Compound  Space group  Theory  Remark  Result  experimental value
tetragonal ordered K1.5Na0.5O  P-4m2  HSE06  -  theoretical smallest valence-to-conduction band gap at the same k-point 3.076 eV  -
hexagonal GaPt2Al4Ge  P-6m2  PBEsol  -  formation energy -0.36 eV per atom  -
ZnO (zinc oxide)  -  PBEsol  -  cell volume per atom 11.8 Å³ per atom  volume = 11.90 Å³/atom (293 K, diffraction)
tetragonal CdZnGeSe4  I-4  PBEsol  -  static ε_r 10.6  -
tetragonal FeTi5  P4/mmm  TM  -  cell volume per atom 15.6 Å³ per atom  -
monoclinic Ca2BaI2Br4  C2  r2SCAN+D4  doubtful  harmonic mean of the directional hole effective masses 3.262 mₑ  -
rhombohedral YLaS2  R-3m  HSE06  -  minimum optical phonon frequency ω_min at the Γ point (imaginary modes negative) 90.44 cm^-1  -
rhombohedral AuRb2I  R3m  mTASK  doubtful  harmonic mean of the directional hole effective masses 8.630 mₑ  -